Simulation summary

Within PET-OMAD-S+D3(BJ) (machine-learned potential), hexagonal Al1 As1 B1 N1 (space group P-6m2) is found to have an elastic stiffness constant C44 of 3.51 GPa and a polycrystalline Poisson's ratio ν (Hill average) of 0.306. Within PBEsol, monoclinic Sc3Y2AlN6 (scandium yttrium aluminum nitride) (space group Cm) is found to have a formation enthalpy of -1.77 eV per atom. tetragonal CdNaO2 (cadmium sodium oxide) (space group P4/mmm) was studied in PBE, where its elastic stiffness constant C13 equals 43.06 GPa, its elastic stiffness constant C33 equals 182.7 GPa and its elastic stiffness constant C44 equals 34.92 GPa. monoclinic Ge1 O2 (space group C2/c) was studied in MACE-MPA-0 (machine-learned potential), where its volume per atom equals 17.0 A^3/atom. When Ge1 O2 (P42/mnm) is measured, the volume is 9.26 Å³/atom (diffraction). tetragonal Ge1 S4 Si1 (space group I-4) was studied in PET-OMat-S (machine-learned potential), where its isotropic shear modulus μ (Hill approximation) equals 16.12 GPa, its modulus of elasticity (Hill average) equals 38.87 GPa, its elastic stiffness constant C11 equals 44.58 GPa, its elastic stiffness constant C12 equals -0.85 GPa, its elastic stiffness constant C13 equals 19.30 GPa and its elastic stiffness constant C33 equals 37.51 GPa. rhombohedral SnP3 (tin phosphide) (space group R-3m) (at 4 GPa) was studied in PBE, where its lowest ω_opt(Γ) (< 0 if imaginary) equals 66.03 1/cm. tetragonal LiAlBr4 (lithium aluminum bromide) (space group P-4m2) was studied in PET-OMat-S+D3(BJ) (machine-learned potential), where its formation enthalpy equals -1.23 eV per atom. Within LDA, ZnB2CSi (space group Pmn21) (at 1.5 GPa) (remark: doubtful: it relaxed to a cell whose proportions differ from the given one's by over 8%) is found to have a density of states within about 0.2 eV of the Fermi energy of 0.119 states/eV per atom. hexagonal Hf9ReMn3As (hafnium rhenium manganese arsenide) (space group P63/mmc) was studied in PBE, where its length of lattice vector a equals 8.546 angstrom and its lattice parameter c equals 8.378 angstrom. orthorhombic Hf1 O4 Si1 (space group Cmmm) (at 3 GPa) was studied in PBEsol, where its length of lattice vector a equals 6.307 angstrom, its b-axis lattice constant equals 6.472 angstrom, its lattice parameter c equals 2.936 angstrom, its theoretical density equals 7.499 g/cm³, its mean distance to the closest neighbouring atom equals 1.841 angstrom and its shortest bond length from Si to its first coordination sphere equals 1.760 angstrom. In experiments on Hf1 O4 Si1 (tetragonal, I41/amd) at ambient pressure, the density is 7 g/cm³ (298 K). Within PBE, a sheet of CrMoO6 (chromium molybdenum oxide) (constrained to the WMoO6 lattice) (remark: doubtful) is found to have a mean distance to the closest neighbouring atom of 1.771 angstrom, a vertical distance between the top and bottom atoms of 6.158 angstrom and an average Cr-site bond length (5 nearest neighbors) of 1.845 angstrom. A sheet of Re1 S1 Se1 was studied in CHGNet 0.3.0 (machine-learned potential), where its average in-plane Young's modulus Y2D equals 40.84 N/m. β-Cu2HgI4 (space group I-42m) (+1.2% biaxial strain in the (100) plane) was studied in LDA, where its direction-averaged hole mass mh (harmonic mean) equals 0.360 m₀, its E_strain equals 0.609 meV/atom and its mean in-plane stress (negative in compression) equals 0.267 GPa. Within PBE, orthorhombic S1 Si1 Ta2 (space group Amm2) is found to have a volume per atom of 16.8 A^3/atom. Within MACE-MPA-0 (machine-learned potential), Ag5CuBi2 (space group Pmm2) is found to have a bulk modulus K of 64 GPa. rhombohedral Ag1 N1 O3 (space group R3m) was studied in rSCAN, where its formation enthalpy equals -0.28 eV per atom. Measurements on Ag1 N1 O3 (Pbca) find a formation enthalpy of -124.4 kJ/mol, or -0.2579 eV/atom (298 K). tetragonal InGa4As5 (indium gallium arsenide) (space group I-4m2) was studied in SevenNet-l3i5 (machine-learned potential), where its formation enthalpy equals -0.32 eV per atom. Within HSE06@PBE, tetragonal I2 Li4 Pb1 Se2 (space group P4/mmm) (+3.6% strain applied along the [100] axis) is found to have a computed bandgap energy of 1.25 eV. Within PBEsol, cubic Ba1 Br1 I1 (space group F-43m) (at 4 GPa) is found to have a volume per atom of 36.9 A^3/atom. cubic SnSe (tin selenide) (space group F-43m) was studied in LDA (remark: doubtful: it includes the strain energy of another functional's geometry), where its relative energy vs. the Pnma polymorph equals 355.7 meV/atom. Within PBE, Mg4Zn3O7 (space group Imm2) is found to have a computed lowest direct band-gap energy E_dir of 2.252 eV. Within GW (G₀W₀@PBE), 2H-CuAlO2 (space group P63/mmc) is found to have a computed bandgap energy of 3.19 eV. Within r2SCAN, trigonal P1 S1 Te2 Y2 (space group P-3m1) (at 4 GPa) is found to have a length of lattice vector a of 3.851 angstrom, a lattice parameter c of 10.92 angstrom, a theoretical density of 5.875 g/cm³, a mean distance to the closest neighbouring atom of 2.762 angstrom, a shortest bond length from P to its first coordination sphere of 2.845 angstrom and a maximum first-shell bond length around phosphorus of 2.845 angstrom. cubic VRuSi (vanadium ruthenium silicide) (space group F-43m) was studied in vdW-DF2, where its computed bandgap energy equals 0.00 eV. Within PBEsol, tetragonal intermetallic TiNbRu2 (space group P4/mmm) is found to have a formation enthalpy of -0.45 eV per atom. monoclinic Hf2ZrTiS8 (hafnium zirconium titanium sulfide) (space group P2/m) was studied in HSE06, where its computed bandgap energy equals 1.15 eV. Within PBE+D3(BJ), FeNbS4 (space group P-6m2) (spins alternating (10-10) planes) is found to have a theoretical density of 4.466 g/cm³ and a mean distance to the closest neighbouring atom of 2.368 angstrom. Within GW (G₀W₀@PBE), cubic PbS (lead sulfide) (space group Fm-3m) (constrained to the PbSe lattice) is found to have a computed lowest direct band-gap energy E_dir of 1.147 eV. In experiments on unstrained PbS (rocksalt, Fm-3m), the smallest direct gap is 0.41 eV (300 K). Within PBEsol, orthorhombic intermetallic WAl (space group Cmme) is found to have a volume per atom of 15.6 A^3/atom. Within GW (G₀W₀@PBE), trigonal InGaAlP3 (indium gallium aluminum phosphide) (space group P3m1) (-1% biaxial strain parallel to (0001)) is found to have a computed bandgap energy of 1.80 eV. Within HSE06@PBE, monoclinic BaC2 (barium carbide) (space group C2/c) is found to have a computed lowest direct band-gap energy E_dir of 3.384 eV. Within PBEsol, tetragonal intermetallic Ru2Co5Ni (space group P4/mmm) is found to have a theoretical density of 10.42 g/cm³, a mean distance to the closest neighbouring atom of 2.460 angstrom, a length of lattice vector a of 2.534 angstrom, a lattice parameter c of 13.79 angstrom and an average Ru-site bond length (12 nearest neighbors) of 2.535 angstrom.